Simulation summary

wurtzite AlN (P63mc)
functional: PET-MAD-S 1.6+D3(BJ) (machine-learned potential)
V/N: 10 Å^3/atom
experimental value: volume 10.43 Å³/atom (diffraction)